Calculated properties

Within r²SCAN+rVV10, CuPt-ordered In2SbAs in R3m is found to have a net magnetic moment μ of 0.00 μB per atom.
Within r2SCAN meta-GGA, the (112) surface of Pd4CuGaP in P4/mmm is found to have a r2SCAN-calculated energy of nondissociative adsorption of H2S of -0.60 eV.
Within r2SCAN meta-GGA, fluorine at an interstitial site in TmSm2Si2 in P4/mbm (remark: 4f moments left out) is found to have a binding energy for single-F insertion of 5.30 eV, a volume change on inserting one F atom of 0.7 Å3 and a ΔM_tot of the cell on adding one F atom of -0.18 μ_B.
Within r2SCAN meta-GGA, GaSr2O4 in I4/mmm is found to have a ΔE_f of -2.45 eV/atom.
Within r²SCAN+rVV10, Hg3Rb2Br8 in C2/m is found to have a volume of 36.2 Å3/atom.
Within HSE06 hybrid DFT, Ba2P2S6 in P21/c is found to have a volume of 26.7 Å3/atom. When Ba2P2S6 (P21/c) is measured, the volume is 25.44 Å³/atom (diffraction).
The (0 0 1) face of TiGeSb in P4/nmm (sites: 2) was studied in the study of adsorption in the RPA (on RPBE's orbitals and r²SCAN's structures), where its RPA adsorption energy of CO equals -0.25 eV.
Aluminum at an interstitial site in InTi2N in P6_3/mmc was studied in r2SCAN meta-GGA, where its binding energy for single-Al insertion equals -4.96 eV, its insertion voltage V_ins (one Al atom added) equals -1.65 V, its volume change on inserting one Al atom equals 22.5 Å3 and its ΔM_tot of the cell on adding one Al atom equals 0.00 μ_B.
hcp Hf in P63/mmc was studied in DFT (PBEsol), where its net magnetic moment μ equals 0.00 μB per atom.
The (1 3 1) face of InTi3O in Cmcm was studied in r2SCAN meta-GGA, where its specific surface energy equals 1.73 J/m2.
Within r2SCAN meta-GGA, the (10-12) surface of BaAl2Si2 in P-3m1 is found to have a work function Φ of 2.78 eV.
Within r²SCAN+rVV10, Ge2Te3 in C2/c is found to have a net magnetic moment μ of 0.00 μB per atom.